Computed values

BaMgCuAs2(100) surface (I-4m2), 8.4 Å film | DFT (r2SCAN) | average nearest-neighbor distance ⟨d_NN⟩ 2.635 Å | separation of the film's two opposite outermost atomic planes 6.956 Å | minimum interatomic distance 2.392 Å
Co5Ag2Cu (P3m1), Au substituting for Ag (next to 6 Ag and 6 Co), 12.5% Au | DFT (PBEsol) | lattice parameter a 2.592 Å | unit-cell edge length c 16.87 Å | average bond length at the dopant site (12 nearest neighbors) 2.660 Å | relative change in mean atomic volume 0.248 %
MgMnIn4Se5S3 (P1) | hybrid DFT (HSE06) | maximum spin magnetic moment on a single atom 4.463 μB
Pd3AuBi6Sb2 (R-3), Zn substituting for Au, 1 in 4 | MACE-MPA-0 (machine-learned potential) | substitution energy E_sub 0.5 eV
Cs2PdH4 (P4_2/mnm) | hybrid DFT (HSE06) | theoretical energy band gap 4.2 eV
CoCuSn2 (P-6m2) | DFT (LDA) (remark: doubtful: it includes the strain energy of another functional's geometry) | formation energy 0.0 eV/atom
Zr6AuAg (I4/mmm) | DFT (r2SCAN) | average DOS within approximately ±0.4 eV of the Fermi level 0.804 states/eV per atom
Ta2Pd4Au3(001) surface (C2/m), 16.3 Å film | MS1 | average DOS within approximately ±0.2 eV of the Fermi level 0.451 states/eV per atom
ZrMo3S7Cl (P1), far pair | GFN1-xTB (tight binding) (remark: doubtful: it relaxed to a cell whose proportions differ from the given one's by over 8%) | average DOS within approximately ±0.4 eV of the Fermi level 0.476 states/eV per atom | pair binding energy (negative = bound) 1.394 eV
Rb2KRhF6 (Fm-3m) | r2SCAN+D3(BJ) | atomic volume 17 Å³/atom [observed: volume 17.48 Å³/atom (diffraction)]
PdSn6Bi2 (P31m) | HSEsol | average DOS within approximately ±0.4 eV of the Fermi level 0.384 states/eV per atom
Zr8C3N2 (C2/m) | DFT (PBEsol) | theoretical energy band gap 0.0 eV
Mo3VSe7Te (Cm), Se-site I (site 3 of 5), 1 in 28 | HSE06+D3(BJ) | substitution energy E_sub 0.3 eV
MnPtTe4 (P2/m) | WC | average DOS within approximately ±0.4 eV of the Fermi level 0.516 states/eV per atom | spin polarisation in the vicinity of the Fermi level -20.52 % | maximum spin magnetic moment on a single atom 2.847 μB
barium metavanadate (BaV2O6) (P2_1/c), (010) facet, 10.6 Å film | LDA+U | theoretical energy band gap 2.2 eV
Pt4Ag (R-3m) | DFT (PBEsol) | average DOS within approximately ±0.4 eV of the Fermi level 1.210 states/eV per atom
chalcopyrite ZnSnP2 (I-42d), Pt substituting for Sn, 1 in 10 | LDA+U | theoretical HOMO-LUMO gap 0.000 eV
Li2TeI6, Te-site Sb in a sheet, 1 in 7 | DFT (PBEsol) | total magnetization of the cell 1 μB | maximum spin magnetic moment on a single atom 0.125 μB
W2IrPt (P4/mmm) | DFT (PBEsol) | second-order elastic constant C13 230.5 GPa | second-order elastic constant C33 565.1 GPa | second-order elastic constant C44 223.5 GPa | ν_VRH 0.268 | speed of sound (longitudinal, polycrystalline) 5.321 km/s | transverse sound velocity v_t of the polycrystalline aggregate 2.996 km/s
wurtzstannite CZTS, Sn-site Nb, 1 in 4 | DFT (r2SCAN) | theoretical largest energy gap near the Fermi level 0.395 eV | theoretical HOMO-LUMO gap 0.206 eV
TiNbCo2Cu (Pmc21) | HSEsol | atomic volume 13 Å³/atom
A15 V3Al | HISS | theoretical energy band gap 0.0 eV [observed: band gap 0 eV (A15, a metal, no gap)]
V4InC2Sb (P-6m2), (11-20) surface, 6.1 Å film | DFT (r2SCAN) | surface energy σ 2.0 J/m2
Ga5AlN6 (C222), neutral vacant Ga site (site 1 of 3), 24-atom cell, from the pure elements | DFT (PBEsol) (remark: doubtful: the cell, or its vacuum, may be too small for this result) | energy of formation 6.8 eV